First-principles data

r²SCAN gives CrCo5Ga4 (space group P4/mmm) (remark: without LO-TO splitting) a top zone-centre optical mode of 314 cm-1.

SevenNet-0+D3(BJ) (machine-learned potential) gives the O$_{\mathrm{i}}^{0}$ defect in TeP$_2$O$_6$F$_2$ (space group P$\bar{3}$) (vs. pure elements, 33 atoms/cell) an energy of formation of 1.17 eV.

GGA-PBEsol gives a (10$\bar{1}$0) slab of LaIrSn (space group P$\bar{6}$2m) (19.3 Å thin film) a surface energy of 1.25 J m⁻².

HSE gives a (110) slab of Y$_4$NbN$_5$ (space group I4) (10.6 Å thin film) a mean density of states in a window of roughly ±0.2 eV centred on E$_F$ of 0.302 states/eV per atom.

HSE06+D3 predicts that a sheet of LaH$_2$I (space group R$\bar{3}$m) (2 monolayers) has a conduction-band effective mass of 1.05 m_e.

rVV10 predicts that InGa3Se2S2 (space group P-3m1) has a calculated width of the largest electronic gap close to E$_F$ of 0.452 eV and a calculated energy of the lowest unoccupied state relative to the highest occupied state of 0.452 eV.

HISS predicts that As substituting for O (site 6 of 8) in LaTiNO2 (space group P1) (12.5% As) (remark: doubtful) has a calculated width of the largest electronic gap close to E$_F$ of 1.021 eV.

HSE predicts that Cu$_2$MnSiS$_4$ (space group I$\bar{4}$2m) has a harmonic mean of the directional hole effective masses of 0.538 m_e and a maximum site-projected spin moment of 4.374 Bohr magnetons. Experimentally, Cu2MnSiS4 (Pmn21) has an ordered moment of 4.1 μB (for Mn, 2 K, neutron powder diffraction).

r²SCAN predicts that a (100) film of V$_2$MnPd$_8$ (about 13 Å thick, orientation given in the ordered crystal's axes, with silver in place of the outermost palladium) (remark: doubtful) has an electron work function of 3.85 eV.

MACE-MPA-0 (machine-learned potential) predicts that the As$_{\mathrm{Al}}^{0}$ defect (site 2 of 2) in Ga$_2$Al$_3$As$_5$ (space group C2) (vs. pure elements, 40 atoms/cell) has an energy of formation of 1.82 eV.

HSE gives the Se$_{\mathrm{Sb}}$ defect in Ga$_5$AlP$_4$Sb$_2$ (space group Pmm2) (1 of 8 replaced) a calculated width of the largest electronic gap close to E$_F$ of 0.966 eV and a calculated energy of the lowest unoccupied state relative to the highest occupied state of 0.000 eV.

vdW-DF-cx gives the (11-20) surface of BaZrP2 (space group R-3m) (9.8 Å film) (remark: doubtful: it includes the strain energy of another functional's geometry) a surface energy of 1.11 J m⁻².

r2SCAN+rVV10 gives a (110) slab of MgTaRu$_2$ (space group Fm$\bar{3}$m) (8.8 Å thin film) a mean density of states in a window of roughly ±0.2 eV centred on E$_F$ of 0.722 states/eV per atom.

r2SCAN+rVV10 gives a neutral Ti-on-Zr antisite in ZrTi4Fe5 (space group P4/mmm) (40-atom cell) (remark: doubtful) a mean density of states in a window of roughly ±0.4 eV centred on E$_F$ of 0.358 states/eV per atom.

DFT-LDA gives the V$_{\mathrm{Cd}}^{0}$ defect (next to 1 S and 3 Se) in Cd$_2$Hg$_2$SSe$_3$ (space group Pm) (vs. pure elements, 32 atoms/cell) (remark: doubtful: it includes the strain energy of another functional's geometry) an energy of formation of 3.24 eV.

HSE gives the V$_{\mathrm{Zn}}^{0}$ defect in Mg$_3$Cd$_3$Zn$_2$O$_8$ (space group Amm2) (32-atom supercell) a total spin magnetic moment of the cell of 2 Bohr magnetons.

r2SCAN+D4 predicts that CdO (space group Fm-3m) has an E$_{onset}$ (α = 10 μm⁻¹) of 2.304 eV, a spectral reflectance at 589 nm of 19.79 %, a real refractive index (589 nm) of 2.535, a k (589 nm) of 0.380, a real refractive index (193 nm) of 1.984 and a k (193 nm) of 0.678. As measured, CdO (Fm-3m) has a refractive index of 2.49 (monteponite (halite type), at 589 nm).

PBEsol+SOC gives a (0001) slab of CrAl$_3$ (space group P6$_3$/mmc) (9.1 Å thin film) a calculated band gap of 0.00 eV.

HSE gives the V$_{\mathrm{C}}^{0}$ defect (site 3 of 5) in Zr$_3$TiMoC$_5$ (space group Cm) (30-atom supercell) a mean density of states in a window of roughly ±0.4 eV centred on E$_F$ of 0.215 states/eV per atom.

HSE gives Se substituting for O (3-fold site) in fergusonite LuNbO4 (space group C2/c) (1 in 16) a substitutional energy of 5.46 eV.

TM gives the (100) surface of MgHg2Te3 (space group Cmc21) (13.7 Å film) a CBM depth below vacuum of 4.08 eV.

r²SCAN predicts that the (110) surface of AuCu3 (space group Pmmm) (8.6 Å film) has a surface energy of 1.29 J m⁻².

r²SCAN gives PbTe$_3$ (space group P4/nmm) a mean density of states in a window of roughly ±0.4 eV centred on E$_F$ of 0.473 states/eV per atom.

PET-OMat-S (machine-learned potential) gives a (10$\bar{1}$0) slab of Ru$_5$Ni (space group R32) (5.3 Å thin film) a surface energy of 3.00 J m⁻².

HSE predicts that Sr$_3$SnTe$_4$ (space group Pmm2) has a unit-cell parameter a of 4.666 Å, a b of 13.29 Å, a lattice constant c of 4.724 Å, a mass density of 5.054 g/cm3, an average nearest-neighbor distance of 3.239 Å and a mean bond length at the Sr site for 6-fold coordination of 3.329 Å.

HSE gives RuPtNi$_2$ (space group I$\bar{4}$m2) (remark: doubtful: it includes the strain energy of another functional's geometry) a formation enthalpy of 0.13 eV per atom.

HSE12s predicts that Na$_3$Ba$_2$CaSb$_2$Bi (space group Amm2) has a calculated band gap of 1.34 eV.

HSEsol+SOC predicts that Ta$_4$AlB$_{10}$ (space group P6/mmm) has a mean density of states in a window of roughly ±0.4 eV centred on E$_F$ of 0.210 states/eV per atom.

GGA-PBEsol predicts that the Pd$_{\mathrm{Pt}}$ defect (next to 5 Pt, 8 Sc and 1 Zn) in Sc$_5$Pt$_4$Zn (space group P4/mmm) (1 of 16 replaced) has a substitutional energy of 0.59 eV.

rev-vdW-DF2 gives Sn substituting for Se (site 1 of 4) in TaSe2 (space group P-6m2) (1 in 32) (remark: doubtful: it includes the strain energy of another functional's geometry) a substitutional energy of 2.22 eV.

HSE gives Sr$_2$PdGe$_2$ (space group C2/m) a mean density of states in a window of roughly ±0.2 eV centred on E$_F$ of 0.424 states/eV per atom.

HSE predicts that a (010) slab of PbCdSn$_2$Te$_4$ (space group C2/m) (8.8 Å thin film) (remark: doubtful: it includes the strain energy of another functional's geometry) has a surface energy of 0.16 J m⁻².